First-principles data

r²SCAN predicts that the (010) surface of YScGe2 (space group Pmc21, no. 26) (5.6 Å slab) has a surface formation energy of 1.49 J m⁻².
HSE gives the (010) surface of DyNbO4 (space group C2/c) (10.9 Å film) a VBM depth below vacuum of 8.17 eV.
HSE predicts that Au_Co in CoNiCuSi (space group F-43m, no. 216) (site fraction 1/8) has a N(E) within ~0.4 eV of EF of 0.283 states/eV per atom, a spin polarisation of the electronic states near the Fermi level of -10.98 % and a largest local magnetic moment (spin contribution) of 1.787 μB.
r²SCAN gives Cd substituting for Na (site 1 of 2) in Na3Mg2BiO6 (space group C2/m) (1 in 12) a unit-cell edge length a of 5.451 Å, a b-axis lattice constant of 9.459 Å, a unit cell dimension c of 5.697 Å, an avg. dopant–NN distance (6 neighbors) of 2.348 Å and a relative change in volume per atom of 1.075 %.
HSE12s gives Ge5Si9C2 (space group Pmm2, no. 25) a N(E) within ~0.4 eV of EF of 0.014 states/eV per atom.
WC gives the (111) surface of pyrite-type platinum dioxide (8.5 Å slab) a calculated E_gap of 0.00 eV. Experiment gives PtO2 (P-3m1) a band gap of 1.3 eV (film, optical).
HSE predicts that a neutral Mg vacancy (site 2 of 3) in Mg3S2Se (space group Cc) (72-atom cell, from the pure elements) (remark: doubtful: it includes the strain energy of another functional's geometry) has an E_form of 6.62 eV.
HSE12 gives Y3PtGa3 (space group P-1, no. 2) a N(E) within ~0.4 eV of EF of 0.380 states/eV per atom.
HSE gives the (001) surface of BaSr2Pd (space group Cmcm) (20.7 Å film) a workfunction of 2.43 eV.
GW (G0W0 from r²SCAN) predicts that Al2GeS (space group I-42d) has a calculated E_gap of 1.79 eV.
B3LYP predicts that WCl4 (space group C2/m) has a calculated occupied-unoccupied gap of 1.536 eV.
r²SCAN gives NiIr2Si2 (space group C2/m, no. 12) a calculated E_gap of 0.00 eV.
SevenNet-0 (machine-learned potential) gives AgCuGa2Te2Se2 (space group C2) a Debye temperature ΘD from the average sound velocity of 165.4 K.
DFT-LDA predicts that the (010) surface of BaPtAuBiSb (space group P21/m, no. 11) (9.6 Å slab) (remark: doubtful: it includes the strain energy of another functional's geometry) has a surface formation energy of 0.83 J m⁻².
DFT-LDA predicts that Ir2Rh3NiPt (space group P-1, no. 2) (remark: doubtful: it includes the strain energy of another functional's geometry) has a ΔH_mix relative to Ir2Rh3Pt2 (C2/m) and Ir2Rh3Ni2 (C2/m) of 1.164 meV/atom.
SOGGA gives the (001) surface of Sn3TeSe3 (space group P21/m, no. 11) (11.6 Å slab) a workfunction of 4.51 eV.
GGA-PBEsol gives the (11-20) surface of BaMgAsH (space group P3m1, no. 156) (9.0 Å slab) a calculated minimum direct energy gap of 1.840 eV.
HSE predicts that Al_Fe in BaLa2FeS5 (space group I4/mcm, no. 140) (site fraction 1/4) (remark: doubtful) has a calculated width of the largest electronic gap close to EF of 0.967 eV.
r²SCAN predicts that the (001) surface of NiWO4 (nickel tungstate) (space group P21/c, no. 14) (10.0 Å slab) has a surface formation energy of 0.99 J m⁻².
MACE-MPA-0 (machine-learned potential) predicts that O_i^{0} in Sc6AsP2Sb3 (space group C2/m, no. 12) (vs. pure elements, 36 atoms/cell) has an E_form of -2.30 eV.
HSE gives Bi_Pb (site 3 of 5) in Pb5SnS2Te4 (space group Pm, no. 6) (site fraction 1/10) (remark: doubtful: it includes the strain energy of another functional's geometry) a substitution energy E_sub of 1.25 eV.
DFT-LDA gives a neutral Ag vacancy (site 1 of 3) in Ag5Al (space group Pmmn) (24-atom cell, Al-rich) (remark: doubtful: it includes the strain energy of another functional's geometry) an E_form of 1.12 eV.
rev-vdW-DF2 gives a sheet of tolbachite (CuCl2) (space group C2/m) (1 layer) a cleaving energy of 0.21 J m⁻².
r²SCAN gives the (010) surface of Rb3LuF6 (space group C2/m) (9.9 Å film) a surface formation energy of 0.32 J m⁻².